formula  symmetry  system  theory  remark  result  experiment
Zn4Mg2S3Te3  No. 8  -  HSE06  doubtful: it includes the strain energy of another functional's geometry  mixing energy relative to Mg2STe and Zn2STe in the P3m1 structure 5.474 meV per atom  -
gallium aluminum arsenide GaAl4As5  No. 44  (100) slab, t_film = 8.1 Å  PBE  -  calculated bandgap 1.2 eV  -
titanium platinum silicide TiPtSi  No. 119  neutral Pt-site vacancy (V_Pt), 24-atom supercell, -0.8% in-plane biaxial strain, (001)-oriented in the ordered crystal's frame  PBE  -  average outward relaxation of the first-neighbor shell around the defect -0.138 Å; largest host-atom relaxation distance 0.285 Å  -
Sc2BAlN4  No. 156  -  PBEsol  -  length of lattice vector a 3.193 Å; c lattice constant 10.16 Å; mass density 3.399 g cm⁻³; mean distance to the closest neighbouring atom 1.835 Å; mean bond length at the B site for 4-fold coordination 1.797 Å  -
TiAl2  Cmmm  Sc substituting for Ti, 1 in 12  PBEsol  -  DOS near EF (about ±0.4 eV) 0.506 states/eV per atom  -
CuPt-ordered AlInP2(11-20) surface  No. 160  t_film = 8.1 Å  PBE+D3(BJ)  doubtful: it includes the strain energy of another functional's geometry  surface energy per unit area 0.9 J/m2  -
rubidium yttrium cadmium arsenide RbYCdAs2  No. 36  -  PBE  doubtful: it includes the strain energy of another functional's geometry  ΔEf -0.7 eV per atom  -
Ag4AlGa3Se4Te4  C2  -  PET-OMat-S+D3(BJ) (machine-learned potential)  -  incompressibility 50 GPa  -
CdGePAs(11-20) surface  No. 160  t_film = 8.2 Å  PBEsol  -  mean distance to the closest neighbouring atom 2.361 Å; extent of the slab's atomic coordinates along the surface normal 7.144 Å; minimum interatomic distance 2.215 Å  -
H4MgMnO4  -  ultrathin sheet  HSE06  not the ground state  electron affinity (EA) 1.3 eV  -
MoSeTe  No. 160  -  PBE+D3(BJ)  -  C13 21.11 GPa; C33 61.50 GPa; C44 23.91 GPa; Poisson's ratio (Voigt–Reuss–Hill average) 0.217  -
cubic potassium bismuthide  No. 225  -  LDA  -  ΔEf -0.4 eV per atom  K3Bi (P63/mmc): formation enthalpy -226.4 kJ/mol
scandium indium aluminum nitride ScInAl2N4  No. 156  (11-20) slab, t_film = 6.6 Å  LDA  -  IP 5.1 eV  -
CuPt-ordered In2PAs  -  neutral Li in an interstitial position (Li_i), 28-atom supercell, referenced to the pure elements  r²SCAN+rVV10  doubtful: it includes the strain energy of another functional's geometry  energy of formation -0.3 eV  -
tantalum molybdenum oxide TaMoO4  No. 6  ultrathin sheet, N = 2 layers  PBE  -  WF 7.3 eV  -
Na2ClBr  R-3m  (11-20) surface, 8.0 Å film  LDA  -  electron affinity (EA) 2.4 eV  -
tungsten molybdenum silicide W2MoSi6  No. 21  (001) slab, t_film = 19.9 Å  vdW-DF  -  WF 4.2 eV  -
SnGeSb2Te5(010) surface  No. 8  t_film = 6.2 Å  HSE06  -  IP 4.8 eV  -
HgPSe3  No. 15  ultrathin sheet, 1 ML  HSE06@PBE  -  calculated minimum direct band gap 2.230 eV  -
Si3C  No. 115  -  LAK  -  DOS near EF (about ±0.4 eV) 0.057 states/eV per atom  -
calcium magnesium chloride CaMgCl4  No. 12  Se-on-Cl substitution (Se_Cl) (next to 1 Ca and 2 Mg), 1 out of 24  PBE+D3(BJ)  -  length of lattice vector a 13.41 Å; unit-cell parameter b 3.887 Å; c lattice constant 6.711 Å; avg. dopant–NN distance (3 neighbors) 2.746 Å; volumetric strain based on volume per atom 0.592 %  -
alpha-gold monoselenide  No. 12  -  rVV10  -  DOS near EF (about ±0.4 eV) 0.196 states/eV per atom  -
Ga2In2SSe3  No. 156  at a (0001) biaxial strain of +1%, indices referred to the ordered structure's axes  HSE03  -  calculated maximum gap around the Fermi energy 0.802 eV; calculated occupied-unoccupied gap 0.802 eV  -
InSc2AlO6  R3  -  r²SCAN  doubtful: it includes the strain energy of another functional's geometry  ΔEf -3.1 eV per atom  -
K4TiO4  P-1  -  MACE-MPA-0 (machine-learned potential)  -  average volume per atom 20 Å^3/atom  -
cesium strontium lead fluoride Cs2SrPbF6  No. 225  -  PBEsol  -  ΔEf -3.0 eV per atom  -
In8TeSSe6  No. 8  neutral Se-site vacancy (V_Se) (site 2 of 6), 32-atom supercell, referenced to the pure elements  PBE+D3(BJ)  -  energy of formation 2.4 eV  -
α-gallium(III) oxide  -  -  MACE-MPA-0+D3(BJ) (machine-learned potential)  -  average volume per atom 10 Å^3/atom  Ga2O3 (C2/m): volume 10.44 Å³/atom (273 K, diffraction)
tungsten  -  (001) slab, thickness ≈ 14 Å, Mo substituted for the outermost W  PBE  -  DOS near EF (about ±0.2 eV) 0.714 states/eV per atom  -
Y-Fe compound Y3Fe2  No. 176  -  MACE-MPA-0 (machine-learned potential)  -  incompressibility 58 GPa  -
indium gallium aluminum oxide InGa2AlO6  No. 146  neutral In-site vacancy (V_In), 40-atom supercell, referenced to the pure elements  PBE  doubtful: it includes the strain energy of another functional's geometry  energy of formation 7.2 eV  -
ZnCdSSe(11-20) surface  No. 156  t_film = 4.0 Å  PBEsol  -  IP 6.1 eV  -